First-principles data

DFT (r2SCAN) predicts that Pd substituting for Ni (6-fold site) in LaNiIn (space group P31m) (1 in 9) has a unit-cell edge length a of 7.615 Å, a lattice parameter c of 4.048 Å, an average nearest-neighbor distance at the 6-coordinate dopant site of 2.795 Å and a change in average atomic volume of 1.041 %.
DFT (LDA) gives a neutral O vacancy (next to 2 Ge and 1 Sc) in Sc4GeO8 (space group C2/m) (26-atom cell, from the pure elements) (remark: doubtful: it includes the strain energy of another functional's geometry) an E_f of 4.88 eV.
DFT (PBEsol) gives the (1 1 0) V3Cr surface (space group P4/mmm) (6.2 Å thick layer) an electronic DOS in a window of about ±0.2 eV centered on the Fermi energy of 1.473 states/eV per atom.
hybrid DFT (HSE06) gives the (10-10) Ca2Cu3Ga surface (space group P63/mmc) (4.6 Å thick layer) an electronic DOS in a window of about ±0.2 eV centered on the Fermi energy of 0.517 states/eV per atom.
hybrid DFT (HSE06) predicts that ScFe4Si2 (space group P42/mnm) has a theoretical energy band gap of 0.00 eV.
HISS gives neutral nitrogen on the silicon site in Ti4AlSiN2 (space group P-6m2) (calculated in a cell of 32 atoms) an electronic DOS in a window of about ±0.4 eV centered on the Fermi energy of 0.315 states/eV per atom.
hybrid DFT (HSE06) predicts that the (11-20) surface of Mo2CrRuN4 (space group P3m1) (5.6 Å film) has a work function Φ of 4.51 eV.
DFT (r2SCAN) predicts that Ga substituting for Al in Ta3Al2C (space group P4132) (1 in 8) has a unit-cell edge length a of 7.058 Å, an average nearest-neighbor distance at the 12-coordinate dopant site of 2.867 Å and a change in average atomic volume of -0.214 %.
r2SCAN+D3(BJ)-ATM predicts that the (1 1 0) Rh3Cu7 surface (space group C2/m) (7.0 Å thick layer) has a surface energy per unit area of 2.29 J/m^2.
rev-vdW-DF2 predicts that Sr4SeSI4 (space group C2/m) has a cell volume per atom of 37.6 Å^3/atom.
MS0 predicts that α-CaAlF5 (space group C2/c) (remark: doubtful: it includes the strain energy of another functional's geometry) has an enthalpy of formation of -3.80 eV atom⁻¹.
DFT (r2SCAN) gives Zn substituting for Cu in NiCuAl2 (space group Fm-3m) (1 in 8) a unit-cell edge length a of 5.823 Å, an average nearest-neighbor distance at the 8-coordinate dopant site of 2.564 Å and a change in average atomic volume of 0.674 %.
MGGAC predicts that the (100) surface of Sc2Co2Zn (space group Immm) (5.9 Å film) has an electronic DOS in a window of about ±0.2 eV centered on the Fermi energy of 0.826 states/eV per atom.
In the lab, GaSe (P-6m2) shows a bulk modulus of 34 GPa (give or take 2, by compression). PET-OMat-S+D3(BJ) (machine-learned potential) predicts that γ′-GaSe has a bulk modulus of 31 GPa.
r2SCAN+D3(BJ) gives the (0 1 0) Mg6InGa5 surface (space group C2/m) (19.3 Å thick layer) (remark: doubtful: it includes the strain energy of another functional's geometry) a surface energy per unit area of 0.96 J/m^2.
DFT (PBEsol) gives Ru2PtNiAl4 (space group P4/mmm) a bulk modulus of 203 GPa.